First-principles data

compound  symmetry  system  expt.  theory  remark  result
SnHfSi2O8  C2/m  -  -  r2SCAN meta-GGA  -  electron effective mass 0.43 m_0
Li5H4F  #166  -  -  r2SCAN meta-GGA  -  frequency of the lowest Γ-point optical mode (negative values denote imaginary frequencies) 140.5 1/cm; ε_∞ (isotropic average) 3.298; zero-frequency electronic refractive index (directional average) 1.816; birefringence (n_e − n_o) -0.068
GeSi6C  #156  -  -  r2SCAN meta-GGA  without LO-TO splitting  highest phonon wavenumber at q = 0 (without LO–TO splitting) 720 1/cm
Pb2HfZrO6  P1  -  -  DFT-LDA  doubtful: it includes the strain energy of another functional's geometry  E_form -2.9 eV/atom
Au3Cu  P4/mmm  -  -  DFT (PBEsol)  -  mean density of states in a window of roughly ±0.2 eV centred on E_F 0.295 states/eV per atom; mean Fermi speed 10.94 10⁵ m/s; unscreened plasma energy averaged over polarisation directions 8.492 eV; Drude ħω_p (ab-plane component) 8.565 eV; ħω_p,c 8.343 eV; ⟨ρλ⟩ (orientational average) 8.350 10⁻¹⁶ Ω m²
Nb3W2  R-3m  -  -  HSE06 hybrid DFT  -  frequency of the lowest Γ-point optical mode (negative values denote imaginary frequencies) 147.2 1/cm
Zn3HgS2Te2  #160  -  -  PET-OMat-S (machine-learned potential)  -  E_form -0.4 eV/atom
RuTiC  #31  -  -  r2SCAN+SOC  -  E_form -0.5 eV/atom
TaAs  I41md  -  -  PET-OMat-S (machine-learned potential)  -  frequency of the lowest Γ-point optical mode (negative values denote imaginary frequencies) 121.9 1/cm
Zr2HfLi3Se6  #162  -  -  rSCAN  doubtful: it includes the strain energy of another functional's geometry  E_form -1.5 eV/atom
SrO  #136  same cell size and shape as BaO  unstrained SrO (phase not stated): smallest direct gap = 5.79 eV (2 K, at X)  evGW0@r2SCAN  -  calculated lowest direct bandgap 3.646 eV
CuInGeS4  I-4  +1% biaxial strain in the (100) plane  -  DFT (PBEsol)  doubtful  ε_s 11
BiCaKI6  #149  -  -  r2SCAN meta-GGA  -  V/N 47 Å³ per atom
Nb2ZrHfGe2  #107  -  -  HISS  -  calculated bandgap energy 0.0 eV
Au2Ga2S3Se  C2  on the lattice of Ag2Ga2S3Se  -  DFT (PBEsol)  without LO-TO splitting  highest phonon wavenumber at q = 0 (without LO–TO splitting) 340 1/cm
FeMn2Ge  #216  -  -  MACE-MPA-0 (machine-learned potential)  -  Hill shear modulus 70.44 GPa; Young's modulus E in the Hill approximation 180.6 GPa; elastic constant C11 178.6 GPa; elastic constant C12 117.3 GPa; elastic constant C44 121.7 GPa; Poisson's ratio (Hill) 0.282
InGa3S2Te4  P1  -  -  PET-OMat-S (machine-learned potential)  -  Hill shear modulus 14.58 GPa; Young's modulus E in the Hill approximation 35.26 GPa; maximum zone-centre vibrational frequency of the computational cell 352.0 1/cm; E_mix (ref. Ga2STe2 and In2STe2, both Cc) 2.842 meV/atom; Poisson's ratio (Hill) 0.209; longitudinal acoustic velocity (polycrystalline average) 2.896 km s⁻¹
HgLi2Se  #225  -  -  r2SCAN meta-GGA  -  calculated lowest direct bandgap 0.312 eV
ordered In0.4Al0.6N  #119  -  -  DFT (PBEsol)  -  E_form -0.8 eV/atom
hexagonal InGaO3  P63/mmc  at 3 GPa  InGaO3 (β-Ga2O3 type, C2/m) at ambient pressure: band gap = 3.3 eV (approximate)  optPBE-vdW  -  calculated lowest direct bandgap 1.681 eV
Sb2S3  #14  biaxially strained by +0.8% in the (010) plane  -  r2SCAN+D3(BJ)  -  longest Sb–neighbour distance in the first coordination sphere 2.523 Å; out-of-plane strain normal to (010) -0.444 %
K4H4Te3S  #1  -  -  DFT (PBEsol)  -  D_calc 3.036 g/cm³; mean NN distance 2.103 Å; lattice parameter a 5.655 Å; cell parameter along the b axis 7.801 Å; unit-cell edge length c 8.012 Å; mean nearest-neighbour distance of Te 2.728 Å
Al2GaSb3  #119  at p = 1 GPa  -  r2SCAN meta-GGA  -  lattice parameter a 4.341 Å; unit-cell edge length c 18.36 Å; D_calc 4.694 g/cm³; mean NN distance 2.654 Å; minimum first-shell coordination distance d_min of Sb 2.649 Å; longest Sb–neighbour distance in the first coordination sphere 2.660 Å
GeS  #156  biaxially strained by +2% in the (0001) plane  -  DFT-LDA  doubtful: it relaxed to a cell whose proportions differ from the given one's by over 8%  energy relative to the unstrained structure 5.176 meV/atom; average of the two in-plane principal stresses (tension taken as positive) 1.953 GPa
Ba2CN2I2  #12  -  -  vdW-DF-C09  -  frequency of the lowest Γ-point optical mode (negative values denote imaginary frequencies) 54.81 1/cm
ordered Mg0.5Hg0.5S  #12  -  -  DFT (PBEsol)  -  electron effective mass 0.43 m_0
B2PSb  #115  under +2.25% shear between [110] and [001]  -  DFT (PBEsol)  -  energy relative to the unstrained structure 2.932 meV/atom; shear stress component 2.913 GPa
SbSBr  C2/m  at 2 GPa  SbSBr (Pnma) at ambient pressure: band gap = 2.2 eV  HSE06+D3  -  calculated lowest direct bandgap 2.216 eV
LiBrF6  #166  -  -  rMS-RPBEl  doubtful  electron effective mass 4.50 m_0
CoV5  #10  -  -  DFT-LDA  -  mean density of states in a window of roughly ±0.4 eV centred on E_F 1.164 states/eV per atom
BaCaAu2Bi2  P-3m1  on the lattice of BaCaAu2Sb2  -  mTASK  -  mean density of states in a window of roughly ±0.2 eV centred on E_F 0.032 states/eV per atom
TiMo3Se2Te6  P3m1  +1% uniaxial strain along [1-100]  -  rVV10  without LO-TO splitting  highest phonon wavenumber at q = 0 (without LO–TO splitting) 296 1/cm